Relaxed structures from a DFT study of B on S's site in HfS2 (P-3m1)

They can include metastable forms and reference structures, such as a clean host or a free molecule. Learned potentials proposed many of the starting structures, and made any amorphous part.

A periodic cell (BHf36S71, atomic moments summing to 0.6 μB), relaxed in r2SCAN+rVV10 with forces of up to 0.10 eV/Å left:
108
Lattice="10.8913 -6.2881 -5.8801 0 12.5762 -5.8801 10.8913 6.2881 5.8801" pbc="T T T"
S 9.063 1.007 -7.283
S 12.657 0.993 -7.298
S 7.263 4.191 -7.319
S 10.892 4.174 -7.321
S 14.517 4.177 -7.314
S 5.449 7.331 -7.281
S 9.085 7.336 -7.31
S 12.711 7.334 -7.322
S 16.346 7.346 -7.314
S 3.678 10.417 -7.298
S 7.279 10.469 -7.273
S 10.896 10.468 -7.307
S 14.537 10.486 -7.317
S 18.174 10.549 -7.294
S 10.724 -2.276 -7.235
B 10.501 -3.982 -6.312
Hf 14.495 -0.042 -5.872
Hf 9.073 3.14 -5.897
Hf 12.706 3.12 -5.89
Hf 16.328 3.128 -5.875
Hf 3.625 6.287 -5.858
Hf 7.269 6.284 -5.872
Hf 10.9 6.275 -5.886
Hf 14.526 6.281 -5.888
Hf 18.154 6.294 -5.872
Hf 1.845 9.416 -5.868
Hf 9.094 9.42 -5.85
Hf 12.719 9.428 -5.881
Hf 16.351 9.438 -5.888
Hf 19.986 9.47 -5.874
Hf 3.701 12.535 -5.897
Hf 10.896 12.568 -5.872
Hf 10.874 -0.018 -5.823
Hf 7.174 0.082 -5.836
Hf 5.472 9.421 -5.834
Hf 7.283 12.56 -5.835
Hf 18.158 12.597 -5.817
Hf 8.701 -2.925 -5.538
S 12.679 -1.217 -4.521
S 14.504 2.055 -4.452
S 9.092 5.217 -4.452
S 12.711 5.215 -4.459
S 14.541 8.383 -4.455
S 18.174 8.411 -4.454
S 1.804 11.586 -4.484
S 20.097 11.621 -4.515
S 7.236 2.146 -4.43
S 10.888 2.07 -4.441
S 5.445 5.242 -4.437
S 16.331 5.237 -4.449
S 3.627 8.383 -4.414
S 7.288 8.352 -4.417
S 10.919 8.361 -4.442
S 5.479 11.505 -4.404
S 9.11 11.512 -4.418
S 12.728 11.52 -4.448
S 16.354 11.534 -4.439
S 9.023 -0.88 -4.282
S 2.072 0.899 -1.604
S 3.655 4.166 -1.507
S 10.924 16.758 -1.505
S 5.523 1.034 -1.425
S 9.081 1.047 -1.403
S 12.709 1.043 -1.44
S 16.367 1.076 -1.4
S 20.035 1.274 -1.355
S 7.25 4.188 -1.421
S 10.86 4.196 -1.439
S 14.491 4.208 -1.441
S 18.092 4.225 -1.38
S 5.415 7.316 -1.423
S 9.049 7.344 -1.431
S 12.679 7.351 -1.443
S 16.311 7.354 -1.437
S 7.249 10.485 -1.423
S 10.869 10.495 -1.429
S 14.501 10.502 -1.435
S 12.702 13.63 -1.42
S 9.076 13.656 -1.421
Hf 1.895 3.018 -0.209
Hf 14.52 0 -0.011
Hf 5.473 3.116 0.009
Hf 9.074 3.144 0.023
Hf 12.665 3.143 -0.012
Hf 16.216 3.171 0.037
Hf 7.244 6.286 0.008
Hf 10.867 6.293 -0.006
Hf 14.476 6.309 0.001
Hf 9.06 9.432 0.007
Hf 12.682 9.44 -0.004
Hf 16.312 9.462 -0.01
Hf 10.877 12.584 0.01
S 3.565 2.069 1.396
S 10.887 2.086 1.443
S 5.422 5.21 1.433
S 9.061 5.245 1.445
S 12.679 5.235 1.421
S 7.245 8.379 1.445
S 10.877 8.383 1.435
S 14.504 8.398 1.422
S 9.066 11.533 1.445
S 12.689 11.528 1.444
S 10.896 14.696 1.435
S 7.255 2.09 1.468
S 14.463 2.082 1.45
S 16.272 5.266 1.466
S 17.982 2.054 1.597
Hf 11.036 6.276 5.682

A periodic cell (BHf36S71, charge +4, atomic moments summing to 0.6 μB), relaxed in r2SCAN+rVV10:
108
Lattice="10.8913 -6.2881 -5.8801 0 12.5762 -5.8801 10.8913 6.2881 5.8801" pbc="T T T"
S 9.278 7.448 -7.393
S 12.505 7.448 -7.393
B 10.891 8.376 -7.442
S 10.891 10.241 -7.393
S 9.066 1.047 -7.268
S 12.717 1.046 -7.268
S 7.277 4.231 -7.27
S 14.506 4.231 -7.27
S 5.492 7.325 -7.269
S 16.29 7.325 -7.27
S 3.627 10.467 -7.268
S 18.156 10.466 -7.268
S 10.892 -2.165 -7.243
S 10.891 4.25 -7.228
S 7.317 10.445 -7.228
S 14.467 10.446 -7.228
Hf 10.892 -0.005 -5.855
Hf 9.089 3.133 -5.852
Hf 12.694 3.133 -5.852
Hf 5.445 9.442 -5.851
Hf 16.337 9.442 -5.852
Hf 3.628 12.572 -5.855
Hf 7.247 12.565 -5.852
Hf 14.535 12.565 -5.852
Hf 18.154 12.572 -5.855
Hf 7.224 0.075 -5.796
Hf 14.559 0.074 -5.796
Hf 7.181 6.235 -5.778
Hf 14.603 6.235 -5.777
Hf 1.865 9.356 -5.796
Hf 19.919 9.356 -5.796
Hf 10.891 12.669 -5.777
Hf 10.892 6.251 -5.651
Hf 12.735 9.447 -5.651
Hf 9.049 9.447 -5.65
S 9.064 -1.127 -4.466
S 12.719 -1.127 -4.467
S 1.744 11.552 -4.466
S 20.039 11.552 -4.467
S 7.252 2.119 -4.397
S 10.892 2.078 -4.409
S 14.531 2.119 -4.398
S 5.449 5.236 -4.399
S 9.045 5.233 -4.373
S 12.738 5.233 -4.373
S 16.334 5.236 -4.399
S 3.65 8.359 -4.396
S 7.245 8.352 -4.376
S 14.539 8.352 -4.376
S 18.133 8.359 -4.397
S 5.434 11.53 -4.409
S 16.349 11.53 -4.41
S 9.092 11.55 -4.371
S 12.692 11.55 -4.372
S 10.892 8.379 -4.269
S 3.764 4.264 -1.498
S 18.019 4.264 -1.497
S 10.892 16.608 -1.496
S 9.106 1.006 -1.389
S 12.676 1.007 -1.389
S 1.762 1.077 -1.366
S 5.453 1.052 -1.388
S 16.329 1.052 -1.388
S 20.022 1.077 -1.365
S 7.26 4.194 -1.398
S 10.892 4.195 -1.416
S 14.523 4.195 -1.399
S 5.452 7.328 -1.399
S 9.071 7.329 -1.391
S 12.713 7.329 -1.391
S 16.331 7.328 -1.399
S 7.267 10.474 -1.415
S 10.892 10.484 -1.391
S 14.517 10.474 -1.415
S 9.083 13.616 -1.398
S 12.701 13.616 -1.398
Hf 2.061 3.282 -0.207
Hf 19.723 3.282 -0.207
Hf 10.892 18.576 -0.212
Hf 9.079 3.164 0.001
Hf 12.706 3.164 0.001
Hf 10.892 6.298 0.039
Hf 5.468 9.42 0.001
Hf 9.088 9.422 0.038
Hf 12.695 9.422 0.039
Hf 16.316 9.419 0.001
Hf 7.279 12.559 0.002
Hf 14.503 12.559 0.003
Hf 5.53 3.133 0.085
Hf 16.252 3.134 0.085
Hf 7.281 6.297 0.068
Hf 14.502 6.296 0.068
Hf 10.892 12.549 0.069
S 3.569 2.139 1.416
S 18.213 2.139 1.416
S 7.289 2.087 1.482
S 10.892 2.09 1.48
S 14.494 2.086 1.482
S 5.455 5.24 1.487
S 9.089 5.217 1.473
S 12.694 5.217 1.474
S 16.328 5.241 1.486
S 7.252 8.4 1.475
S 10.892 8.379 1.478
S 14.532 8.399 1.475
S 9.054 11.522 1.475
S 12.729 11.522 1.476
S 10.892 14.658 1.488

A periodic cell (BHf36S71, charge -3), relaxed in r2SCAN+rVV10:
108
Lattice="10.8913 -6.2881 -5.8801 0 12.5762 -5.8801 10.8913 6.2881 5.8801" pbc="T T T"
S 10.89 -2.053 -7.329
S 9.081 1.044 -7.308
S 12.699 1.044 -7.308
S 7.261 4.184 -7.313
S 10.89 4.181 -7.311
S 14.519 4.184 -7.313
S 5.441 7.336 -7.312
S 9.078 7.334 -7.327
S 12.702 7.334 -7.327
S 16.338 7.337 -7.312
S 3.633 10.481 -7.306
S 7.253 10.479 -7.31
S 10.89 10.473 -7.327
S 14.527 10.479 -7.31
S 18.146 10.481 -7.306
Hf 10.89 -0.08 -5.852
Hf 5.457 3.123 -5.88
Hf 9.078 3.11 -5.87
Hf 12.703 3.11 -5.87
Hf 16.324 3.123 -5.879
Hf 3.62 6.304 -5.879
Hf 7.258 6.283 -5.892
Hf 10.89 6.277 -5.898
Hf 14.522 6.283 -5.892
Hf 18.159 6.304 -5.879
Hf 5.421 9.445 -5.868
Hf 9.069 9.431 -5.896
Hf 12.711 9.431 -5.896
Hf 16.359 9.445 -5.868
Hf 7.233 12.584 -5.869
Hf 14.547 12.584 -5.869
Hf 10.89 -6.107 -5.775
Hf 9.237 -3.242 -5.775
Hf 12.543 -3.242 -5.775
B 10.89 -4.197 -4.719
S 7.256 2.09 -4.454
S 14.524 2.091 -4.454
S 5.449 5.238 -4.459
S 9.076 5.244 -4.459
S 12.704 5.245 -4.459
S 16.331 5.238 -4.458
S 3.626 8.377 -4.452
S 7.268 8.377 -4.458
S 10.89 8.38 -4.464
S 14.512 8.377 -4.457
S 18.154 8.377 -4.452
S 9.082 11.519 -4.457
S 12.699 11.519 -4.457
S 9.07 -1.019 -4.412
S 12.711 -1.019 -4.412
S 10.89 2.11 -4.441
S 1.84 11.503 -4.411
S 5.46 11.515 -4.439
S 16.32 11.516 -4.439
S 19.94 11.503 -4.411
S 1.855 1.019 -1.449
S 5.442 1.038 -1.427
S 9.071 1.044 -1.432
S 12.709 1.044 -1.432
S 16.338 1.038 -1.426
S 19.925 1.019 -1.449
S 3.625 4.184 -1.441
S 7.263 4.188 -1.432
S 10.89 4.19 -1.426
S 14.517 4.188 -1.432
S 18.155 4.184 -1.441
S 5.446 7.335 -1.432
S 9.078 7.333 -1.43
S 12.703 7.333 -1.43
S 16.334 7.335 -1.432
S 7.261 10.475 -1.426
S 10.89 10.473 -1.431
S 14.519 10.475 -1.426
S 9.073 13.617 -1.432
S 12.707 13.617 -1.432
S 10.89 16.77 -1.441
Hf 3.565 0.033 0.029
Hf 10.89 -0.002 -0.01
Hf 18.215 0.033 0.029
Hf 5.364 3.139 -0.018
Hf 9.054 3.138 0.001
Hf 12.726 3.138 0.001
Hf 16.417 3.139 -0.018
Hf 3.588 6.213 -0.019
Hf 18.192 6.213 -0.019
Hf 7.24 6.273 -0.013
Hf 10.89 6.278 0.003
Hf 14.54 6.273 -0.013
Hf 9.069 9.431 0.002
Hf 12.711 9.431 0.001
Hf 10.89 12.594 -0.014
Hf 9.115 15.787 -0.018
Hf 12.665 15.787 -0.018
S 7.261 2.095 1.427
S 10.89 2.087 1.422
S 14.52 2.095 1.427
S 5.441 5.234 1.428
S 9.071 5.239 1.429
S 12.709 5.239 1.429
S 16.339 5.234 1.428
S 7.26 8.376 1.429
S 10.89 8.38 1.431
S 14.52 8.376 1.429
S 9.079 11.526 1.428
S 12.701 11.526 1.428
S 10.89 14.671 1.428
S 3.66 2.079 1.469
S 18.12 2.08 1.469

A periodic cell (BHf36S71, charge -1, atomic moments summing to 1.2 μB), relaxed in r2SCAN+rVV10:
108
Lattice="10.8913 -6.2881 -5.8801 0 12.5762 -5.8801 10.8913 6.2881 5.8801" pbc="T T T"
S 10.887 -2.064 -7.336
S 12.7 1.048 -7.305
S 9.08 1.052 -7.309
S 7.261 4.19 -7.313
S 10.893 4.19 -7.311
S 14.521 4.188 -7.312
S 5.443 7.336 -7.313
S 9.08 7.339 -7.322
S 12.707 7.339 -7.324
S 16.342 7.338 -7.311
S 3.634 10.478 -7.307
S 7.259 10.483 -7.31
S 10.893 10.479 -7.323
S 14.529 10.484 -7.309
S 18.16 10.485 -7.301
Hf 10.913 -6.249 -5.875
Hf 9.149 -3.154 -5.851
Hf 7.282 -0.024 -5.884
Hf 10.89 -0.022 -5.86
Hf 14.484 -0.047 -5.876
Hf 5.45 3.135 -5.876
Hf 9.077 3.135 -5.875
Hf 12.707 3.132 -5.872
Hf 16.327 3.129 -5.876
Hf 3.628 6.289 -5.876
Hf 7.258 6.286 -5.886
Hf 10.894 6.286 -5.889
Hf 14.525 6.285 -5.887
Hf 5.439 9.435 -5.875
Hf 9.075 9.435 -5.886
Hf 12.71 9.433 -5.887
Hf 16.348 9.437 -5.874
Hf 3.609 12.584 -5.861
Hf 7.25 12.582 -5.872
Hf 18.181 12.59 -5.86
Hf 12.576 -3.212 -5.813
B 10.874 -4.21 -4.697
S 9.078 5.248 -4.454
S 12.708 5.247 -4.452
S 7.268 8.381 -4.452
S 10.893 8.386 -4.454
S 14.52 8.382 -4.453
S 9.082 11.527 -4.451
S 12.705 11.527 -4.453
S 9.075 -1.025 -4.424
S 12.688 -1.046 -4.42
S 7.26 2.101 -4.446
S 10.89 2.107 -4.44
S 14.52 2.093 -4.446
S 5.449 5.24 -4.448
S 16.334 5.24 -4.449
S 3.634 8.378 -4.446
S 18.157 8.383 -4.446
S 1.827 11.513 -4.43
S 5.452 11.521 -4.44
S 16.34 11.528 -4.442
S 19.982 11.533 -4.437
S 1.837 1.03 -1.452
S 5.44 1.043 -1.424
S 9.072 1.048 -1.431
S 12.712 1.049 -1.431
S 16.35 1.05 -1.421
S 19.966 1.046 -1.428
S 3.588 4.171 -1.407
S 7.244 4.183 -1.421
S 10.889 4.189 -1.426
S 14.53 4.189 -1.425
S 18.158 4.206 -1.43
S 5.433 7.327 -1.422
S 9.07 7.329 -1.426
S 12.705 7.332 -1.428
S 16.335 7.339 -1.428
S 7.259 10.476 -1.427
S 10.89 10.474 -1.429
S 14.521 10.477 -1.429
S 9.077 13.622 -1.427
S 12.709 13.613 -1.429
S 10.903 16.744 -1.44
Hf 10.891 0.002 -0.006
Hf 14.534 0.006 0.005
Hf 5.387 3.136 0.006
Hf 9.06 3.141 0.005
Hf 12.712 3.143 0.004
Hf 16.372 3.15 0.005
Hf 7.242 6.277 0.002
Hf 10.889 6.283 0.004
Hf 14.531 6.287 0.001
Hf 9.071 9.427 0.003
Hf 12.71 9.43 0.003
Hf 7.264 12.575 0.004
Hf 10.894 12.575 0
Hf 9.097 15.734 0.003
Hf 12.696 15.737 -0.004
S 7.254 2.096 1.435
S 10.891 2.092 1.431
S 14.528 2.099 1.433
S 18.172 2.1 1.447
S 5.433 5.232 1.441
S 9.071 5.238 1.436
S 12.707 5.239 1.434
S 16.34 5.243 1.439
S 7.258 8.379 1.437
S 10.89 8.381 1.434
S 14.521 8.382 1.437
S 9.077 11.524 1.434
S 12.706 11.523 1.436
S 10.895 14.665 1.439
S 3.614 2.081 1.457

A periodic cell (BHf36S71, charge +1), relaxed in r2SCAN+rVV10:
108
Lattice="10.8913 -6.2881 -5.8801 0 12.5762 -5.8801 10.8913 6.2881 5.8801" pbc="T T T"
S 9.067 1.002 -7.282
S 12.658 0.991 -7.299
S 7.263 4.193 -7.326
S 10.892 4.177 -7.324
S 14.516 4.177 -7.319
S 5.447 7.328 -7.287
S 9.087 7.337 -7.311
S 12.712 7.332 -7.324
S 16.347 7.346 -7.319
S 3.675 10.419 -7.301
S 7.276 10.468 -7.274
S 10.895 10.468 -7.312
S 14.535 10.485 -7.324
S 18.177 10.548 -7.299
S 10.725 -2.274 -7.234
B 10.503 -3.978 -6.318
Hf 14.496 -0.039 -5.875
Hf 9.074 3.149 -5.9
Hf 12.706 3.127 -5.894
Hf 16.329 3.133 -5.878
Hf 3.627 6.289 -5.86
Hf 7.27 6.288 -5.876
Hf 10.902 6.278 -5.883
Hf 14.529 6.283 -5.891
Hf 18.156 6.299 -5.878
Hf 1.844 9.419 -5.873
Hf 12.72 9.427 -5.884
Hf 16.352 9.44 -5.894
Hf 19.987 9.47 -5.877
Hf 3.694 12.536 -5.899
Hf 10.894 12.566 -5.878
Hf 10.88 -0.015 -5.82
Hf 7.174 0.09 -5.842
Hf 5.469 9.417 -5.837
Hf 9.094 9.421 -5.85
Hf 7.284 12.559 -5.838
Hf 18.161 12.594 -5.823
Hf 8.708 -2.931 -5.525
S 12.686 -1.213 -4.52
S 14.503 2.059 -4.457
S 9.091 5.223 -4.452
S 12.714 5.219 -4.458
S 16.336 5.239 -4.452
S 14.542 8.386 -4.459
S 18.174 8.416 -4.456
S 12.727 11.523 -4.452
S 1.8 11.589 -4.487
S 20.098 11.625 -4.52
S 10.887 2.074 -4.444
S 7.237 2.15 -4.436
S 5.447 5.242 -4.441
S 3.621 8.386 -4.416
S 7.288 8.356 -4.418
S 10.919 8.367 -4.44
S 5.479 11.506 -4.411
S 9.114 11.516 -4.419
S 16.354 11.541 -4.445
S 9.024 -0.874 -4.284
S 2.068 0.899 -1.609
S 3.653 4.168 -1.516
S 10.922 16.757 -1.516
S 5.519 1.035 -1.421
S 9.082 1.048 -1.408
S 12.706 1.043 -1.446
S 16.371 1.077 -1.403
S 20.038 1.273 -1.359
S 7.25 4.186 -1.424
S 10.859 4.195 -1.441
S 14.496 4.207 -1.442
S 18.103 4.22 -1.369
S 5.418 7.314 -1.427
S 9.05 7.342 -1.433
S 12.68 7.349 -1.445
S 16.31 7.349 -1.441
S 7.248 10.485 -1.429
S 10.871 10.496 -1.433
S 14.502 10.503 -1.441
S 12.706 13.632 -1.424
S 9.081 13.655 -1.427
Hf 1.896 3.021 -0.212
Hf 14.516 -0.002 -0.018
Hf 5.47 3.12 0.006
Hf 9.071 3.143 0.02
Hf 12.662 3.143 -0.018
Hf 16.215 3.172 0.033
Hf 7.24 6.288 0.005
Hf 10.864 6.298 -0.008
Hf 14.472 6.316 0.003
Hf 9.059 9.439 0.002
Hf 12.682 9.447 -0.008
Hf 16.314 9.468 -0.017
Hf 10.88 12.59 0.006
S 3.567 2.075 1.391
S 10.888 2.091 1.438
S 14.463 2.088 1.443
S 5.422 5.216 1.432
S 9.063 5.249 1.443
S 12.679 5.239 1.418
S 7.247 8.383 1.44
S 10.879 8.389 1.431
S 14.507 8.406 1.419
S 9.069 11.538 1.44
S 12.69 11.53 1.443
S 10.898 14.7 1.433
S 7.252 2.099 1.464
S 16.277 5.273 1.46
S 17.976 2.053 1.593
Hf 11.035 6.274 5.672

A periodic cell (BHf36S71, charge +3), relaxed in r2SCAN+rVV10 with forces of up to 0.17 eV/Å left:
108
Lattice="10.8913 -6.2881 -5.8801 0 12.5762 -5.8801 10.8913 6.2881 5.8801" pbc="T T T"
Hf 10.981 6.252 -11.603
B 12.746 7.329 -9.618
S 12.666 7.369 -7.629
S 10.903 4.124 -7.329
S 14.545 4.129 -7.326
S 7.261 4.167 -7.28
S 9.046 7.34 -7.345
S 16.409 7.358 -7.324
S 7.266 10.487 -7.264
S 10.881 10.516 -7.346
S 14.594 10.514 -7.328
S 9.093 0.994 -7.222
S 12.718 0.96 -7.202
S 5.434 7.333 -7.247
S 3.627 10.431 -7.236
S 18.24 10.523 -7.204
S 10.921 -2.222 -7.069
Hf 10.844 6.244 -5.969
Hf 14.602 6.248 -5.974
Hf 12.727 9.508 -5.968
Hf 9.086 3.122 -5.865
Hf 12.718 3.124 -5.854
Hf 7.266 6.271 -5.873
Hf 9.109 9.423 -5.882
Hf 16.367 9.443 -5.852
Hf 14.55 12.588 -5.861
Hf 7.215 0.083 -5.764
Hf 5.439 3.159 -5.828
Hf 3.665 6.261 -5.763
Hf 1.851 9.325 -5.782
Hf 5.505 9.405 -5.795
Hf 7.321 12.552 -5.795
Hf 12.785 -3.193 -5.719
Hf 10.896 -0.022 -5.74
Hf 14.533 0 -5.718
Hf 19.979 9.437 -5.719
Hf 18.182 12.591 -5.74
S 12.724 5.311 -4.562
S 10.986 8.336 -4.562
S 14.476 8.343 -4.562
S 9.129 5.252 -4.468
S 16.31 5.262 -4.469
S 12.726 11.486 -4.465
S 9.035 -1.08 -4.359
S 7.28 2.132 -4.368
S 10.906 2.113 -4.388
S 14.531 2.122 -4.378
S 5.49 5.236 -4.371
S 7.324 8.362 -4.413
S 18.143 8.375 -4.378
S 5.471 11.521 -4.4
S 9.13 11.497 -4.41
S 16.336 11.518 -4.387
S 12.702 -1.117 -4.302
S 3.67 8.384 -4.345
S 20.035 11.579 -4.301
S 1.955 11.684 -4.215
S 5.493 1.084 -1.358
S 9.081 1.071 -1.367
S 12.732 1.071 -1.396
S 10.881 4.198 -1.358
S 14.524 4.203 -1.369
S 18.066 4.25 -1.417
S 9.068 7.32 -1.352
S 12.704 7.344 -1.364
S 16.336 7.339 -1.369
S 7.293 10.469 -1.39
S 10.908 10.506 -1.351
S 14.519 10.494 -1.36
S 1.834 1.044 -1.315
S 16.397 1.07 -1.337
S 7.266 4.185 -1.323
S 5.438 7.271 -1.328
S 12.721 13.633 -1.324
S 9.134 13.677 -1.326
S 20.098 1.095 -1.188
S 3.63 4.105 -1.237
S 10.972 16.822 -1.244
Hf 3.747 -0.061 -0.078
Hf 10.913 0.013 0.009
Hf 19.73 3.289 -0.043
Hf 5.471 9.411 0.02
Hf 7.299 12.574 0.022
Hf 9.12 3.139 0.12
Hf 5.563 3.172 0.098
Hf 12.695 3.155 0.054
Hf 16.249 3.157 0.115
Hf 7.293 6.308 0.132
Hf 10.903 6.3 0.084
Hf 14.505 6.305 0.077
Hf 9.098 9.427 0.062
Hf 12.709 9.427 0.084
Hf 10.896 12.55 0.132
S 7.287 2.073 1.539
S 10.922 2.07 1.509
S 14.507 2.074 1.511
S 18.166 2.158 1.519
S 9.101 5.24 1.54
S 12.71 5.236 1.508
S 16.318 5.26 1.522
S 7.261 8.408 1.512
S 10.893 8.39 1.517
S 14.535 8.395 1.507
S 9.064 11.527 1.513
S 12.726 11.517 1.539
S 5.47 5.203 1.561
S 10.938 14.681 1.562
S 3.574 1.908 1.667

A periodic cell (BHf36S71, charge -2, atomic moments summing to 0.5 μB), relaxed in r2SCAN+rVV10:
108
Lattice="10.8913 -6.2881 -5.8801 0 12.5762 -5.8801 10.8913 6.2881 5.8801" pbc="T T T"
S 10.887 -2.075 -7.326
S 9.078 1.039 -7.305
S 12.696 1.04 -7.304
S 7.258 4.183 -7.311
S 10.887 4.179 -7.309
S 14.516 4.183 -7.311
S 5.439 7.335 -7.311
S 9.075 7.333 -7.323
S 12.701 7.332 -7.323
S 16.336 7.334 -7.31
S 3.627 10.482 -7.303
S 7.25 10.478 -7.308
S 10.887 10.473 -7.323
S 14.524 10.478 -7.307
S 18.147 10.482 -7.303
Hf 10.887 -0.057 -5.855
Hf 5.45 3.126 -5.876
Hf 9.071 3.117 -5.87
Hf 12.702 3.118 -5.87
Hf 16.323 3.127 -5.876
Hf 3.619 6.297 -5.876
Hf 7.252 6.281 -5.888
Hf 10.888 6.276 -5.892
Hf 14.522 6.28 -5.887
Hf 18.156 6.297 -5.875
Hf 5.423 9.437 -5.87
Hf 9.067 9.431 -5.89
Hf 12.707 9.43 -5.89
Hf 16.351 9.437 -5.869
Hf 3.581 12.596 -5.853
Hf 7.239 12.581 -5.87
Hf 14.534 12.582 -5.87
Hf 18.192 12.595 -5.853
Hf 10.888 -6.157 -5.792
Hf 9.191 -3.217 -5.794
Hf 12.582 -3.219 -5.794
B 10.887 -4.2 -4.704
S 5.445 5.237 -4.452
S 9.072 5.241 -4.455
S 12.702 5.241 -4.454
S 16.329 5.237 -4.451
S 7.262 8.376 -4.454
S 10.886 8.378 -4.46
S 14.512 8.375 -4.454
S 9.078 11.52 -4.453
S 12.696 11.52 -4.454
S 9.069 -1.029 -4.414
S 12.705 -1.03 -4.415
S 7.254 2.09 -4.448
S 10.887 2.101 -4.441
S 14.52 2.091 -4.448
S 3.625 8.376 -4.447
S 18.149 8.376 -4.447
S 1.832 11.508 -4.412
S 5.451 11.518 -4.44
S 16.323 11.518 -4.44
S 19.943 11.508 -4.413
S 1.832 1.03 -1.444
S 5.436 1.038 -1.424
S 9.068 1.043 -1.431
S 12.706 1.044 -1.431
S 16.339 1.037 -1.424
S 19.943 1.03 -1.444
S 3.624 4.185 -1.422
S 7.26 4.186 -1.428
S 10.887 4.186 -1.424
S 14.514 4.186 -1.428
S 18.151 4.184 -1.423
S 5.443 7.334 -1.427
S 9.074 7.331 -1.427
S 12.701 7.331 -1.427
S 16.332 7.333 -1.428
S 7.255 10.475 -1.425
S 10.887 10.473 -1.428
S 14.518 10.475 -1.425
S 9.07 13.616 -1.428
S 12.704 13.617 -1.427
S 10.887 16.766 -1.42
Hf 10.887 0.001 -0.006
Hf 5.383 3.139 -0.009
Hf 9.056 3.137 0.005
Hf 12.718 3.139 0.005
Hf 16.391 3.139 -0.01
Hf 3.599 6.232 -0.009
Hf 18.176 6.231 -0.01
Hf 7.244 6.275 -0.004
Hf 10.887 6.277 0.005
Hf 14.53 6.274 -0.004
Hf 9.066 9.429 0.004
Hf 12.707 9.429 0.004
Hf 10.887 12.585 -0.005
Hf 9.102 15.764 -0.007
Hf 12.672 15.765 -0.007
S 7.258 2.092 1.432
S 10.887 2.088 1.43
S 14.516 2.093 1.432
S 5.441 5.234 1.436
S 9.069 5.235 1.435
S 12.705 5.236 1.435
S 16.334 5.234 1.435
S 7.255 8.377 1.434
S 10.887 8.379 1.433
S 14.518 8.376 1.434
S 9.074 11.524 1.434
S 12.7 11.525 1.434
S 10.887 14.667 1.437
S 3.648 2.082 1.466
S 18.125 2.081 1.465

A periodic cell (BHf36S71, charge +2, atomic moments summing to 0.7 μB), relaxed in r2SCAN+rVV10:
108
Lattice="10.8913 -6.2881 -5.8801 0 12.5762 -5.8801 10.8913 6.2881 5.8801" pbc="T T T"
S 10.755 -2.292 -7.292
S 9.073 1.003 -7.272
S 12.66 0.989 -7.287
S 7.259 4.193 -7.321
S 10.892 4.179 -7.321
S 14.518 4.179 -7.317
S 5.447 7.331 -7.291
S 9.085 7.339 -7.308
S 12.709 7.335 -7.32
S 16.346 7.345 -7.317
S 3.667 10.43 -7.299
S 7.274 10.471 -7.28
S 10.894 10.471 -7.309
S 14.534 10.486 -7.322
S 18.181 10.549 -7.287
B 10.549 -4 -6.479
Hf 14.511 -0.019 -5.85
Hf 12.713 3.146 -5.896
Hf 16.333 3.139 -5.872
Hf 9.067 3.168 -5.905
Hf 3.629 6.289 -5.86
Hf 7.268 6.296 -5.874
Hf 10.899 6.285 -5.88
Hf 14.524 6.287 -5.886
Hf 18.154 6.294 -5.871
Hf 1.856 9.4 -5.862
Hf 9.091 9.424 -5.851
Hf 12.714 9.428 -5.88
Hf 16.339 9.425 -5.896
Hf 19.978 9.449 -5.851
Hf 3.702 12.534 -5.901
Hf 10.887 12.566 -5.875
Hf 10.886 0.037 -5.798
Hf 7.167 0.117 -5.835
Hf 5.474 9.419 -5.844
Hf 7.287 12.557 -5.844
Hf 18.119 12.564 -5.8
Hf 8.695 -2.924 -5.639
S 12.671 -1.206 -4.498
S 12.712 5.222 -4.454
S 14.54 8.388 -4.454
S 1.81 11.579 -4.466
S 20.085 11.636 -4.497
S 10.887 2.084 -4.432
S 14.501 2.07 -4.445
S 7.244 2.152 -4.426
S 5.446 5.247 -4.436
S 9.087 5.224 -4.449
S 16.332 5.242 -4.447
S 3.63 8.386 -4.413
S 7.284 8.361 -4.419
S 10.915 8.371 -4.438
S 18.163 8.415 -4.445
S 5.474 11.511 -4.414
S 9.107 11.519 -4.418
S 12.724 11.526 -4.448
S 16.346 11.537 -4.433
S 9.028 -0.94 -4.32
S 2.023 0.926 -1.573
S 3.652 4.174 -1.495
S 10.917 16.759 -1.493
S 5.508 1.04 -1.42
S 9.08 1.048 -1.411
S 12.704 1.048 -1.441
S 16.373 1.072 -1.392
S 20.066 1.259 -1.414
S 7.249 4.189 -1.421
S 10.86 4.193 -1.438
S 14.49 4.207 -1.434
S 18.071 4.238 -1.389
S 5.411 7.314 -1.417
S 9.046 7.341 -1.433
S 12.682 7.349 -1.441
S 16.308 7.355 -1.433
S 7.245 10.489 -1.427
S 10.871 10.502 -1.432
S 14.506 10.504 -1.439
S 12.703 13.635 -1.421
S 9.078 13.663 -1.417
Hf 1.946 3.059 -0.159
Hf 14.496 -0.005 -0.023
Hf 5.493 3.123 0.017
Hf 9.073 3.144 0.021
Hf 12.651 3.148 -0.006
Hf 16.188 3.167 0.042
Hf 7.245 6.292 0.013
Hf 10.863 6.301 -0.009
Hf 14.467 6.319 0.015
Hf 9.061 9.44 -0.003
Hf 12.681 9.449 -0.009
Hf 16.305 9.476 -0.005
Hf 10.88 12.587 0.014
S 3.582 2.076 1.412
S 10.884 2.092 1.445
S 5.426 5.219 1.444
S 9.063 5.249 1.443
S 12.675 5.242 1.426
S 7.248 8.386 1.442
S 10.879 8.391 1.427
S 14.503 8.409 1.427
S 9.067 11.537 1.442
S 12.692 11.533 1.443
S 10.899 14.699 1.446
S 7.258 2.094 1.467
S 14.464 2.083 1.453
S 16.282 5.272 1.459
S 18.034 2.083 1.559
Hf 11.028 6.217 5.728
